Calculated properties

[mTASK] La3GeS2 [C2/m, No. 12], Immm order: density of states within about 0.4 eV of the Fermi level = 0.289 states/eV per atom
[HISS] ε-cobalt [P4132, No. 213], -3.6% biaxial strain in the (001) plane, other dimensions held: density of states within about 0.4 eV of the Fermi level = 0.205 states/eV per atom, spin polarisation near the Fermi level = -20.82 %, largest spin moment on one atom = 2.006 μB [experimental value: unstrained Co (P63/mmc): ordered moment 1.71 μB (powder, for Co)]
[DFT-HSE06] TaMo2Si3C6 [P3m1, No. 156]: density of states within about 0.4 eV of the Fermi level = 0.269 states/eV per atom
[DFT-PBEsol] ordered Sc2Te0.25Se0.75 [I4mm, No. 107], on the lattice of Sc8TeS3: density of states within about 0.4 eV of the Fermi level = 0.879 states/eV per atom
[DFT-PBEsol] Mg4Pd6SnPb [C2/m, No. 12]: density of states within about 0.4 eV of the Fermi level = 0.368 states/eV per atom
[DFT-r2SCAN] Fe2Al3Si [Fd-3m]: density of states within about 0.4 eV of the Fermi level = 0.532 states/eV per atom
[DFT-r2SCAN] RuSn4 [P3121, No. 152]: density of states within about 0.4 eV of the Fermi level = 0.439 states/eV per atom, shear modulus (Hill average) = 39.42 GPa, Young's modulus (Hill average) = 102.1 GPa, elastic constant C11 = 124.2 GPa, elastic constant C12 = 57.45 GPa, elastic constant C13 = 56.99 GPa
[DFT-PBEsol] Ti2Si2O7 [C2/m, No. 12], on the lattice of Sc2Si2O7: density of states within about 0.4 eV of the Fermi level = 0.504 states/eV per atom, spin polarisation near the Fermi level = 94.20 %, largest spin moment on one atom = 0.799 μB
[HSE06+D3(BJ)] ZrSn3S5Te3 [P3m1, No. 156], at 0.5 GPa: density of states within about 0.4 eV of the Fermi level = 0.150 states/eV per atom
[DFT-PBEsol] paramontroseite VO2 [Pnma], -1% uniaxial strain along [001]: density of states within about 0.4 eV of the Fermi level = 0.512 states/eV per atom, spin polarisation near the Fermi level = 85.63 %, largest spin moment on one atom = 0.772 μB, energy relative to the unstrained cell = 0.296 meV/atom, uniaxial stress, positive in tension = -0.646 GPa
[DFT-PBEsol] FeMoO4 [Cmcm], on the lattice of CuMoO4: density of states within about 0.4 eV of the Fermi level = 0.420 states/eV per atom, spin polarisation near the Fermi level = -99.90 %, largest spin moment on one atom = 3.345 μB
[DFT-HSE06] HfNi6Ge6 [P6/mmm, No. 191], +0.75% biaxial strain in the (0001) plane: density of states within about 0.4 eV of the Fermi level = 0.388 states/eV per atom, energy relative to the unstrained cell = 1.306 meV/atom, mean in-plane stress, positive in tension = 2.297 GPa